orthorhombic In2Al2N3As (Pmm2, #25), constrained to the Ga2Al2N3As lattice by mTASK -> near-Fermi-level density of states (DOS, window half-width ≈ 0.2 eV) 0.056 states/eV per atom
monoclinic Zr5Al2 (C2/m, #12), at 6 GPa by PBEsol -> near-Fermi-level density of states (DOS, window half-width ≈ 0.2 eV) 0.843 states/eV per atom
GeSn9 (R3m), +3% biaxial strain in the (0001) plane by PBEsol -> near-Fermi-level density of states (DOS, window half-width ≈ 0.2 eV) 0.116 states/eV per atom, energy difference ΔE with respect to the unstrained lattice 15.78 meV atom⁻¹, half-trace of the in-plane stress tensor (compression negative) 2.347 GPa
cubic Nb6RuSn (Pm-3, #200) by OFR2 -> near-Fermi-level density of states (DOS, window half-width ≈ 0.2 eV) 0.848 states/eV per atom
delta′-NbN, +1% biaxial (11-20) strain at constant perpendicular cell length by r2SCAN -> near-Fermi-level density of states (DOS, window half-width ≈ 0.2 eV) 0.187 states/eV per atom, average band velocity magnitude at E_F 4.276 10⁵ m/s, energy difference ΔE with respect to the unstrained lattice 5.245 meV atom⁻¹, half-trace of the in-plane stress tensor (compression negative) 7.648 GPa
hexagonal VRu3 (P63/mmc, #194) by PBEsol -> near-Fermi-level density of states (DOS, window half-width ≈ 0.2 eV) 1.363 states/eV per atom
tetragonal Y2Al (I4/mcm, #140), constrained to the Y2Ga lattice by optB86b-vdW -> near-Fermi-level density of states (DOS, window half-width ≈ 0.2 eV) 1.490 states/eV per atom
SrPdP (I41md), -1% uniaxial strain along [100] by HSE12 -> near-Fermi-level density of states (DOS, window half-width ≈ 0.2 eV) 0.313 states/eV per atom, energy difference ΔE with respect to the unstrained lattice 0.677 meV atom⁻¹, σ (uniaxial, tension positive) -0.937 GPa
rhombohedral VSn2S3Se3 (R3, #146), under biaxial strain of +2.4% in the (0001) plane by LDA -> near-Fermi-level density of states (DOS, window half-width ≈ 0.2 eV) 0.305 states/eV per atom
tetragonal CoSn2 (I4/mcm, #140) by HSEsol+SOC -> near-Fermi-level density of states (DOS, window half-width ≈ 0.2 eV) 0.309 states/eV per atom
tetragonal Pt6Zn2N (P4/mmm, #123) by HSE06 -> near-Fermi-level density of states (DOS, window half-width ≈ 0.2 eV) 0.325 states/eV per atom
tetragonal Ta3In (P4/mmm, #123), uniaxial strain ∥ [001]: +2.4%, transverse dimensions constant by rMS-RPBEl -> near-Fermi-level density of states (DOS, window half-width ≈ 0.2 eV) 0.536 states/eV per atom, average band velocity magnitude at E_F 3.869 10⁵ m/s, energy difference ΔE with respect to the unstrained lattice 6.365 meV atom⁻¹, σ (uniaxial, tension positive) 4.650 GPa
WCo5 (P-62m) by mBEEF -> near-Fermi-level density of states (DOS, window half-width ≈ 0.2 eV) 1.032 states/eV per atom, near-E_F spin polarization -35.74 %, largest local magnetic moment (spin contribution) 1.457 μ_B
orthorhombic ScNiAl2 (Cmcm, #63) by LDA -> near-Fermi-level density of states (DOS, window half-width ≈ 0.2 eV) 0.437 states/eV per atom
hexagonal LaCuSi (P63/mmc, #194) by HISS -> near-Fermi-level density of states (DOS, window half-width ≈ 0.2 eV) 0.139 states/eV per atom
hexagonal MoTaC2 (P63/mmc, #194), constrained to the MoVC2 lattice by HSE06 -> near-Fermi-level density of states (DOS, window half-width ≈ 0.2 eV) 0.352 states/eV per atom
1T-TiTe2 (P-3m1, #164), strained +3% in shear between [1-100] and [0001] by optB88-vdW -> near-Fermi-level density of states (DOS, window half-width ≈ 0.2 eV) 0.496 states/eV per atom, average band velocity magnitude at E_F 3.536 10⁵ m/s, energy difference ΔE with respect to the unstrained lattice 1.051 meV atom⁻¹, σ_shear 0.397 GPa
monoclinic Sc3Se2S2 (C2/m, #12), under biaxial strain of +2% in the (001) plane by PBEsol -> near-Fermi-level density of states (DOS, window half-width ≈ 0.2 eV) 0.295 states/eV per atom, energy difference ΔE with respect to the unstrained lattice 7.703 meV atom⁻¹, half-trace of the in-plane stress tensor (compression negative) 2.902 GPa
tetragonal Ge5Sn (I-4m2, #119) by PBEsol -> near-Fermi-level density of states (DOS, window half-width ≈ 0.2 eV) 0.049 states/eV per atom
Pd2Si (Fm-3m) by PBEsol -> near-Fermi-level density of states (DOS, window half-width ≈ 0.2 eV) 0.579 states/eV per atom, average band velocity magnitude at E_F 5.594 10⁵ m/s, Drude plasma energy ħω_p averaged over directions 6.773 eV, orientationally averaged ρλ figure of merit 7.985 10⁻¹⁶ Ω m², total energy with respect to the P-62m structure 98.83 meV atom⁻¹ [expt.: Pd2Si (P-62m): plasma energy = 2.8 eV (Drude fit to optical constants)]
tetragonal RhCu2Ga (P4/mmm, #123), uniaxial strain ∥ [110]: +3%, transverse dimensions constant by r2SCAN -> near-Fermi-level density of states (DOS, window half-width ≈ 0.2 eV) 0.228 states/eV per atom, average band velocity magnitude at E_F 6.703 10⁵ m/s, energy difference ΔE with respect to the unstrained lattice 10.59 meV atom⁻¹, σ (uniaxial, tension positive) 8.407 GPa
tetragonal AuPt2Zn (I-4m2, #119), under biaxial strain of -1% in the (001) plane by PBEsol -> near-Fermi-level density of states (DOS, window half-width ≈ 0.2 eV) 0.626 states/eV per atom, average band velocity magnitude at E_F 4.061 10⁵ m/s, energy difference ΔE with respect to the unstrained lattice 1.481 meV atom⁻¹, half-trace of the in-plane stress tensor (compression negative) -1.583 GPa
hexagonal BaCuP (P63/mmc, #194) by r2SCAN -> near-Fermi-level density of states (DOS, window half-width ≈ 0.2 eV) 0.116 states/eV per atom
orthorhombic NbIr (Cmcm, #63) by HSE06 -> near-Fermi-level density of states (DOS, window half-width ≈ 0.2 eV) 0.521 states/eV per atom, average band velocity magnitude at E_F 4.890 10⁵ m/s
monoclinic Ca2Mg3Pd2 (C2/m, #12), under biaxial strain of +1% in the (001) plane by r2SCAN -> near-Fermi-level density of states (DOS, window half-width ≈ 0.2 eV) 0.488 states/eV per atom, energy difference ΔE with respect to the unstrained lattice 1.082 meV atom⁻¹, half-trace of the in-plane stress tensor (compression negative) 0.698 GPa
tetragonal BaTeSe2 (P4mm, #99), under biaxial strain of -2% in the (001) plane by r2SCAN (remark: doubtful: the k-points may have missed a band edge, or a crossing of bands) -> near-Fermi-level density of states (DOS, window half-width ≈ 0.2 eV) 0.006 states/eV per atom
rhombohedral TaSe2 (R-3m, #166), uniaxial strain ∥ [11-20]: -0.75% by r2SCAN+D3(BJ) -> near-Fermi-level density of states (DOS, window half-width ≈ 0.2 eV) 0.522 states/eV per atom, average band velocity magnitude at E_F 5.120 10⁵ m/s, energy difference ΔE with respect to the unstrained lattice 0.511 meV atom⁻¹, σ (uniaxial, tension positive) -1.030 GPa
TaRh2 (Cmcm) by PBEsol -> near-Fermi-level density of states (DOS, window half-width ≈ 0.2 eV) 0.649 states/eV per atom
VGeW (I4mm) by SCAN+rVV10 -> near-Fermi-level density of states (DOS, window half-width ≈ 0.2 eV) 0.899 states/eV per atom, average band velocity magnitude at E_F 3.755 10⁵ m/s
Mg3HfPd4 (P4/mmm) by r2SCAN -> near-Fermi-level density of states (DOS, window half-width ≈ 0.2 eV) 0.464 states/eV per atom
trigonal Ta2VSiC4 (P3m1, #156) by HSE06 -> near-Fermi-level density of states (DOS, window half-width ≈ 0.2 eV) 0.389 states/eV per atom, isotropic shear modulus μ (Hill approximation) 81.60 GPa, VRH Young's modulus 218.0 GPa, elastic stiffness constant C11 357.4 GPa, elastic stiffness constant C12 137.2 GPa, elastic stiffness constant C13 160.7 GPa
hexagonal V4AuSnC2 (P-6m2, #187) by HSE06 -> near-Fermi-level density of states (DOS, window half-width ≈ 0.2 eV) 0.476 states/eV per atom